Calculated properties

r²SCAN predicts that monoclinic Al4 Cr3 Mg4 (space group No. 8) has a net moment of 1.0 μB per atom.

PBEsol predicts that WCo4Al3 (space group I4/mmm) has a net moment of 0.4 μB per atom.

PBEsol gives orthorhombic Ag2 Co3 Rh1 (space group No. 38) a net moment of 1.0 μB per atom.

LDA predicts that Fe6Al2O (space group Fm-3m) (spins parallel) has a net moment of 0.6 μB per atom.

PBEsol predicts that trigonal Co1 Cu1 In2 Ni2 (space group No. 156) (-1.5% biaxial strain in the (0001) plane) has a net moment of 0.1 μB per atom.

r²SCAN predicts that cubic Co1 Ga1 Ru1 Ta1 (space group No. 216) (+2% biaxial strain in the (111) plane) has a net moment of 0.3 μB per atom.

SCAN+rVV10 gives hexagonal Ni7 Zr1 (space group No. 187) a net moment of 0.3 μB per atom.

LDA gives tetragonal Fe4 Ir1 Mn1 Si2 (space group No. 115) a net moment of 0.9 μB per atom.

LDA predicts that trigonal F6 Ir1 Na2 (space group No. 162) has a net moment of 0.1 μB per atom.

r²SCAN gives Mn2Cu9Sb (space group P4/mmm) a net moment of 0.7 μB per atom.

LDA gives tetragonal Fe1 Ge2 Sc2 Zn4 (space group No. 139) (on the lattice of Sc2FeAl4Ge2) a net moment of 0.2 μB per atom.

AM05 predicts that Bi2RuAlO6 (space group R-3m) has a net moment of 0.1 μB per atom.

TASK predicts that rhombohedral Fe3 Sn2 (space group No. 166) (+3% uniaxial strain along [0001]) has a net moment of 1.5 μB per atom. In experiments on Fe3 Sn2 (R-3m), the net moment is 1.26 μB/atom (roughly, at 5 K, by magnetometry, on a single crystal).

optPBE-vdW gives tetragonal Co3 Ga6 Ni2 Rh1 (space group No. 139) a net moment of 0.1 μB per atom.

r²SCAN+rVV10 predicts that monoclinic Co1 Ru5 Sn6 (space group No. 12) has a net moment of 0.4 μB per atom.

PBEsol predicts that monoclinic Co2 Cu3 Ni6 Ru4 (space group No. 12) (-2.25% uniaxial strain along [010]) has a net moment of 0.2 μB per atom.

r²SCAN gives trigonal Re1 S7 Te1 W3 (space group No. 156) a net moment of 0.0 μB per atom.

mBEEF gives tetragonal Fe3 Ni5 (space group No. 123) (at 9 GPa) a net moment of 1.5 μB per atom.

r²SCAN predicts that tetragonal Au5 Co4 In1 (space group No. 123) (on the lattice of Co4Pt5In) has a net moment of 0.8 μB per atom.

PBEsol predicts that SbNiF6 (space group R-3) (at 3 GPa) has a net moment of 0.2 μB per atom.

vdW-DF-C09 gives Mg6MnO8 (space group Fm-3m) (-1% uniaxial strain along [001]) a net moment of 0.2 μB per atom.

PBEsol predicts that tetragonal Co1 Ni7 (space group No. 139) has a net moment of 0.8 μB per atom.

r²SCAN+rVV10 predicts that monoclinic Cr1 Cs2 Cu2 Te4 (space group No. 12) has a net moment of 0.3 μB per atom.

PBEsol+SOC gives tetragonal As1 B1 O1 V1 (space group No. 129) a net moment of 0.7 μB per atom.

HSE06 predicts that monoclinic Ag3 Ca2 O6 Ru1 (space group No. 12) has a net moment of 0.2 μB per atom.

r²SCAN gives monoclinic Ca2 O8 Ru3 (space group No. 12) a net moment of 0.3 μB per atom.

PBEsol gives tetragonal Ag1 Ni1 Pd6 (space group No. 123) (remark: doubtful) a net moment of 0.2 μB per atom.

LDA predicts that tetragonal Co4 Hf5 Mo1 (space group No. 123) (+3% shear strain between [100] and [001]) has a net moment of 0.1 μB per atom.

PBEsol predicts that Fe7Co (space group Pmmm) (on the lattice of Fe7Pt) has a net moment of 2.3 μB per atom.

HSE06 gives tetragonal Eu4 O1 Sb2 (space group No. 139) (+2.4% biaxial strain in the (001) plane, other dimensions held) a net moment of 4.0 μB per atom.

PBEsol gives bcc Fe (-2.4% uniaxial strain along [111]) a net moment of 2.1 μB per atom. When unstrained Fe (Im-3m) is measured, the saturation moment per atom is 2.22 μB (ground state).

PBEsol+SOC predicts that rhombohedral Ni2 O6 Sn1 Zr1 (space group No. 146) (spins alternating (0001) planes) has a net moment of 0.0 μB per atom.